DFT results

Task: estimate the AM05 result for TaSi2CGe2 (P3m1).
Answer: average volume per atom 15.3 Å³/atom

Task: estimate the PBEsol result for Ta10Ge5Si (Fmm2, #42) (+2.4% (001) biaxial strain, out-of-plane dimension fixed).
Answer: average nearest-neighbor distance 2.640 Å, minimum distance from Ge to its nearest neighbors 2.520 Å and longest center-to-vertex distance in the Ge coordination polyhedron 3.056 Å

Task: estimate the PBEsol result for Pt3Cd3Ga2 (Pmm2, #25) (external pressure of 16 GPa).
Answer: (V − V0)/V0 -9.789 %

In the lab, Ag2Te (monoclinic beta-Ag2Te, P21/c) shows a bulk modulus of 66.48 GPa (powder, 300 K, high-pressure XRD).
Task: estimate the PBEsol result for Ag2Te (Cmce).
Answer: bulk modulus B 68 GPa

Q: What does PBE+D3(BJ) give for NbWS2Se2 (P-6m2, #187) (+3% axial strain in the [11-20] direction)?
A: The c-axis length is 12.35 Å, the crystallographic density Dx is 7.085 g/cm^3, the average nearest-neighbor distance is 2.491 Å, the minimum distance from Nb to its nearest neighbors is 2.558 Å, the longest center-to-vertex distance in the Nb coordination polyhedron is 2.578 Å and the average strain perpendicular to the loading direction is -0.624 %.

Q: What does PBEsol+D3(BJ) give for P4SeS5 (Cm, #8) (external pressure of 2 GPa)?
A: The theoretical band gap is 0.00 eV.

Task: estimate the PBE+D3(BJ) result for ZnSiN2 (P3m1, #156).
Answer: bulk modulus B 180 GPa

Q: What does PBEsol give for alpha-berlinite AlPO4?
A: The theoretical direct band gap is 5.737 eV.

Task: estimate the LDA result for V3Mn3Sn2 (Pm, #6) (external pressure of 5 GPa) (remark: doubtful).
Answer: average volume per atom 13.3 Å³/atom

Q: What does MACE-MPA-0+D3(BJ) (machine-learned potential) give for Cs2BaPbI6 (P4/mmm) (remark: without LO-TO splitting)?
A: The highest phonon wavenumber at q = 0 (without LO–TO splitting) is 150 cm^-1.

Task: estimate the PBE result for HfW3O8 (Immm).
Answer: crystallographic density Dx 10.11 g/cm^3, average nearest-neighbor distance 2.011 Å, cell length a 5.796 Å, b-axis lattice constant 6.905 Å, c-axis length 7.040 Å and average distance from the W site to its 6 nearest neighbors 2.029 Å

Q: What does PBE give for SnSSe (R3m, #160) (+1.6% axial strain in the [1-100] direction)?
A: The elastic strain energy is 1.169 meV per atom and the uniaxial stress σ (positive in tension) is 0.869 GPa.